formula; symmetry; theory; cell volume per atom [Å3/atom]; observed
platinum(II) sulfide; P42/mmc; PET-MAD-S 1.6 (machine-learned potential); 18.6; volume 18.36 Å³/atom (diffraction)